Computed values

r2SCAN meta-GGA run on ordered Mg₀.₇₅Zn₀.₂₅O in Cmmm, under an applied pressure of 8 GPa finished: length of lattice vector a = 5.877 Å, b-axis length = 8.315 Å, lattice parameter c = 2.943 Å, ρ = 4.672 g cm⁻³, nearest-neighbor distance averaged over all atoms = 2.066 Å, distance from oxygen to the closest atom in its first coordination shell = 2.053 Å
DFT (PBEsol) run on CdPb₄STe₄ in R3m finished: length of lattice vector a = 4.420 Å, lattice parameter c = 53.86 Å, ρ = 8.110 g cm⁻³, nearest-neighbor distance averaged over all atoms = 3.078 Å
DFT (PBEsol) run on B₂NP in Pmn2₁ finished: length of lattice vector a = 2.864 Å, b-axis length = 5.063 Å, lattice parameter c = 4.717 Å, ρ = 3.233 g cm⁻³, nearest-neighbor distance averaged over all atoms = 1.673 Å, distance from phosphorus to the closest atom in its first coordination shell = 1.868 Å
r2SCAN meta-GGA run on CoGaMn₂ in F-43m, +0.8% isotropic strain within the (111) plane finished: length of lattice vector a = 5.916 Å, ρ = 7.652 g cm⁻³, nearest-neighbor distance averaged over all atoms = 2.535 Å, distance from manganese to the closest atom in its first coordination shell = 2.531 Å, maximum distance from Mn to its first-shell neighbors = 2.572 Å, strain along the (111) plane normal = -0.448 %; vs expt.: unstrained CoGaMn2 (F-43m): a = 5.877 Å (polycrystal, powder XRD)
r2SCAN meta-GGA run on ordered In₂S₀.₅Se₀.₅ in C2/m finished: length of lattice vector a = 13.10 Å, b-axis length = 4.083 Å, lattice parameter c = 7.069 Å, ρ = 5.947 g cm⁻³, nearest-neighbor distance averaged over all atoms = 2.863 Å, conventional unit cell angle β = 122.6 degrees
r2SCAN meta-GGA run on AlF₅KRb in Pmmm finished: length of lattice vector a = 3.719 Å, b-axis length = 5.878 Å, lattice parameter c = 6.225 Å, ρ = 3.008 g cm⁻³, nearest-neighbor distance averaged over all atoms = 2.065 Å
r2SCAN meta-GGA run on B3 AlP finished: length of lattice vector a = 5.479 Å, ρ = 2.341 g cm⁻³, nearest-neighbor distance averaged over all atoms = 2.372 Å, distance from phosphorus to the closest atom in its first coordination shell = 2.372 Å, maximum distance from P to its first-shell neighbors = 2.372 Å; vs expt.: a = 5.451 Å (sphalerite, 298 K), density 2.4 g/cm³ (cubic, 300 K)
r2SCAN meta-GGA run on MoN in P6₃/mmc, +2.4% isotropic strain within the (11-20) plane finished: length of lattice vector a = 2.887 Å, lattice parameter c = 11.66 Å, ρ = 8.845 g cm⁻³, nearest-neighbor distance averaged over all atoms = 2.171 Å, distance from molybdenum to the closest atom in its first coordination shell = 2.147 Å, maximum distance from Mo to its first-shell neighbors = 2.258 Å; vs expt.: unstrained MoN (phase not stated): density 9180 kg/m³
HSE06+D3 run on Br₅ILi₂Te in Cm, +1% [100] uniaxial strain finished: length of lattice vector a = 6.956 Å, b-axis length = 11.80 Å, lattice parameter c = 6.601 Å, ρ = 4.098 g cm⁻³, nearest-neighbor distance averaged over all atoms = 2.671 Å, distance from iodine to the closest atom in its first coordination shell = 2.843 Å
r2SCAN meta-GGA run on AlB₂N₂P in I-4m2, -1.5% [001] uniaxial strain finished: length of lattice vector a = 2.992 Å, lattice parameter c = 12.44 Å, ρ = 3.207 g cm⁻³, nearest-neighbor distance averaged over all atoms = 1.771 Å, distance from boron to the closest atom in its first coordination shell = 1.719 Å, maximum distance from B to its first-shell neighbors = 1.901 Å
r2SCAN meta-GGA run on HfIr₃ in Pm-3m finished: length of lattice vector a = 3.942 Å, ρ = 20.47 g cm⁻³, nearest-neighbor distance averaged over all atoms = 2.787 Å; vs expt.: a = 3.933 Å
r2SCAN meta-GGA run on Al2PSb in P3m1, +3% biaxial strain in the (0001) plane finished: length of lattice vector a = 4.224 Å, lattice parameter c = 6.708 Å, ρ = 3.311 g cm⁻³, nearest-neighbor distance averaged over all atoms = 2.482 Å, distance from antimony to the closest atom in its first coordination shell = 2.634 Å, maximum distance from Sb to its first-shell neighbors = 2.676 Å
r2SCAN meta-GGA run on Au₂RbTe₂Tl in C2/m finished: length of lattice vector a = 8.153 Å, b-axis length = 4.724 Å, lattice parameter c = 9.982 Å, ρ = 8.111 g cm⁻³, nearest-neighbor distance averaged over all atoms = 3.033 Å, Rb–neighbour distance averaged over the 12 closest atoms = 3.799 Å
r2SCAN meta-GGA run on Mg₂SSe₂Zn in Cmc2₁ finished: length of lattice vector a = 12.33 Å, b-axis length = 7.062 Å, lattice parameter c = 6.575 Å, ρ = 3.526 g cm⁻³, nearest-neighbor distance averaged over all atoms = 2.421 Å
HSE06 hybrid DFT run on ordered LiIn₀.₅Ga₀.₅S₂ in I-4 finished: length of lattice vector a = 5.638 Å, lattice parameter c = 10.77 Å, ρ = 3.168 g cm⁻³, nearest-neighbor distance averaged over all atoms = 2.348 Å
r2SCAN meta-GGA run on Al₃BaCu₂ in P6/mmm finished: length of lattice vector a = 5.674 Å, lattice parameter c = 4.126 Å, ρ = 4.986 g cm⁻³, nearest-neighbor distance averaged over all atoms = 2.741 Å
HSE06 hybrid DFT run on Hg₂MgTe₃ in Cm finished: length of lattice vector a = 7.993 Å, b-axis length = 13.84 Å, lattice parameter c = 4.630 Å, ρ = 6.430 g cm⁻³, nearest-neighbor distance averaged over all atoms = 2.812 Å, Te–neighbour distance averaged over the 4 closest atoms = 2.827 Å
r2SCAN meta-GGA run on ordered Hf₀.₅Ti₀.₅Au in P4mm, under an applied pressure of 7.5 GPa finished: length of lattice vector a = 3.363 Å, lattice parameter c = 6.114 Å, ρ = 14.90 g cm⁻³, nearest-neighbor distance averaged over all atoms = 2.753 Å, distance from hafnium to the closest atom in its first coordination shell = 2.794 Å, maximum distance from Hf to its first-shell neighbors = 3.363 Å
r2SCAN meta-GGA run on AlGa₄In₂P₇ in Imm2 finished: length of lattice vector a = 3.940 Å, b-axis length = 3.942 Å, lattice parameter c = 39.26 Å, ρ = 4.098 g cm⁻³, nearest-neighbor distance averaged over all atoms = 2.407 Å
r2SCAN meta-GGA run on AuSbSn in P3m1, under an applied pressure of 1.5 GPa finished: length of lattice vector a = 4.083 Å, lattice parameter c = 5.058 Å, ρ = 9.945 g cm⁻³, nearest-neighbor distance averaged over all atoms = 2.787 Å, distance from antimony to the closest atom in its first coordination shell = 2.782 Å, maximum distance from Sb to its first-shell neighbors = 2.782 Å
r2SCAN meta-GGA run on Al₄As₇In₄N in R3m, under an applied pressure of 2 GPa finished: length of lattice vector a = 4.034 Å, lattice parameter c = 79.04 Å, ρ = 4.945 g cm⁻³, nearest-neighbor distance averaged over all atoms = 2.389 Å, distance from arsenic to the closest atom in its first coordination shell = 2.414 Å, maximum distance from As to its first-shell neighbors = 2.622 Å
r2SCAN meta-GGA run on pyrochlore Lu₂O₇Ti₂ in Fd-3m, under an applied pressure of 4.5 GPa finished: length of lattice vector a = 9.931 Å, ρ = 7.563 g cm⁻³, nearest-neighbor distance averaged over all atoms = 1.996 Å, distance from oxygen to the closest atom in its first coordination shell = 1.938 Å, maximum distance from O to its first-shell neighbors = 2.150 Å, volume strain ε_V = -2.026 %; vs expt.: Lu2O7Ti2 (Fd-3m) at ambient pressure: density 7290 kg/m³; Lu2O7Ti2 (cubic pyrochlore, Fd-3m) at ambient pressure: a = 10.024 Å (0 K, powder X-ray diffraction)
r2SCAN meta-GGA run on AgLaMo₂O₈ in I-4 finished: length of lattice vector a = 5.372 Å, lattice parameter c = 11.59 Å, ρ = 5.628 g cm⁻³, nearest-neighbor distance averaged over all atoms = 1.899 Å, distance from oxygen to the closest atom in its first coordination shell = 1.776 Å, maximum distance from O to its first-shell neighbors = 1.778 Å
r2SCAN+D3(BJ) run on PSi in R-3m, -2% isotropic strain within the (0001) plane finished: length of lattice vector a = 3.446 Å, lattice parameter c = 22.82 Å, ρ = 2.507 g cm⁻³, nearest-neighbor distance averaged over all atoms = 2.232 Å, distance from phosphorus to the closest atom in its first coordination shell = 2.232 Å, maximum distance from P to its first-shell neighbors = 2.232 Å; vs expt.: unstrained PSi (Cmc21): density 2.4 g/cm³ (powder)
r2SCAN meta-GGA run on chalcopyrite P₂SiZn in I-42d, under an applied pressure of 10 GPa finished: length of lattice vector a = 5.219 Å, lattice parameter c = 10.17 Å, ρ = 3.725 g cm⁻³, nearest-neighbor distance averaged over all atoms = 2.221 Å, distance from zinc to the closest atom in its first coordination shell = 2.284 Å, maximum distance from Zn to its first-shell neighbors = 2.284 Å; vs expt.: P2SiZn (I-42d) at ambient pressure: a = 5.4, c = 10.44 Å, density 3.39 g/cm³ (X-ray)
r2SCAN meta-GGA run on WRu3Ge4 in R3 finished: length of lattice vector a = 6.920 Å, lattice parameter c = 8.435 Å, ρ = 11.07 g cm⁻³, nearest-neighbor distance averaged over all atoms = 2.449 Å
r2SCAN meta-GGA run on N₂Sc₂Zr in Immm finished: length of lattice vector a = 3.222 Å, b-axis length = 4.478 Å, lattice parameter c = 9.833 Å, ρ = 4.896 g cm⁻³, nearest-neighbor distance averaged over all atoms = 2.216 Å, Zr–neighbour distance averaged over the 4 closest atoms = 2.289 Å
r2SCAN meta-GGA run on S₄Sc₃ in C2/m finished: length of lattice vector a = 12.21 Å, b-axis length = 3.679 Å, lattice parameter c = 6.403 Å, ρ = 3.097 g cm⁻³, nearest-neighbor distance averaged over all atoms = 2.560 Å, conventional unit cell angle β = 101.3 degrees
r2SCAN meta-GGA run on Au₆Hg₂Pt₃Zn in Cmm2 finished: length of lattice vector a = 4.099 Å, b-axis length = 12.40 Å, lattice parameter c = 8.132 Å, ρ = 17.95 g cm⁻³, nearest-neighbor distance averaged over all atoms = 2.774 Å, distance from mercury to the closest atom in its first coordination shell = 2.805 Å
r2SCAN meta-GGA run on Ag₂Ga₂LaSr in P-3m1, -1.2% [11-20] uniaxial strain (remark: doubtful: the k-mesh, or the interpolation on it, may be too coarse) finished: length of lattice vector a = 4.620 Å, lattice parameter c = 8.255 Å, maximum distance from Sr to its first-shell neighbors = 4.128 Å, mean transverse strain ε_trans = 0.631 %
DFT (PBEsol) run on Bi₂CuO₆Ru in R3, under an applied pressure of 4 GPa (remark: not the ground state) finished: length of lattice vector a = 5.602 Å, ρ = 9.454 g cm⁻³, nearest-neighbor distance averaged over all atoms = 2.053 Å, distance from ruthenium to the closest atom in its first coordination shell = 1.961 Å, volume strain ε_V = -8.876 %
HSE06 hybrid DFT run on Cd₂GaLiS₄ in I-42m, -3% isotropic strain within the (001) plane finished: length of lattice vector a = 5.580 Å, lattice parameter c = 11.44 Å, ρ = 4.005 g cm⁻³, nearest-neighbor distance averaged over all atoms = 2.363 Å, maximum distance from S to its first-shell neighbors = 2.524 Å, strain along the (001) plane normal = 3.805 %